{"compound": "hexagonal La8I4Br3", "space_group": "P-6m2", "method": "r2SCAN", "volume per atom [Å³ per atom]": 33.1}
{"compound": "orthorhombic Na3AgS2", "space_group": "Ibam", "experiment": "volume 23.06 Å³/atom (diffraction)", "method": "r2SCAN", "volume per atom [Å³ per atom]": 23.0}
{"compound": "Pd2I5Br", "space_group": "P-1", "method": "r2SCAN+rVV10", "volume per atom [Å³ per atom]": 30.8}
{"compound": "triclinic NaSiO2(OH)", "space_group": "P1", "method": "r2SCAN+rVV10", "volume per atom [Å³ per atom]": 11.4}
{"compound": "tetragonal YbNi2B2C", "space_group": "I4/mmm", "method": "r2SCAN", "volume per atom [Å³ per atom]": 10.6}
{"compound": "rhombohedral RbTa(PO4)2", "space_group": "R-3", "method": "r2SCAN", "volume per atom [Å³ per atom]": 15.5}
{"compound": "LaSmSb", "space_group": "I4/mmm", "method": "r2SCAN", "volume per atom [Å³ per atom]": 30.7}
{"compound": "tetragonal Zr4Ir4Si7", "space_group": "I4/mmm", "method": "r2SCAN", "volume per atom [Å³ per atom]": 15.6}
{"compound": "rhombohedral K3AuSe2", "space_group": "R-3c", "experiment": "volume 34.49 Å³/atom (diffraction)", "method": "r2SCAN", "volume per atom [Å³ per atom]": 34.9}
{"compound": "orthorhombic NaPb2Se3", "space_group": "Immm", "method": "r2SCAN", "volume per atom [Å³ per atom]": 27.3}
{"compound": "tetragonal SrRu2As2", "space_group": "I4/mmm", "method": "r2SCAN+rVV10", "volume per atom [Å³ per atom]": 19.5}
{"compound": "triclinic LiCoSO3F3", "space_group": "P-1", "method": "r2SCAN+U", "volume per atom [Å³ per atom]": 14.1}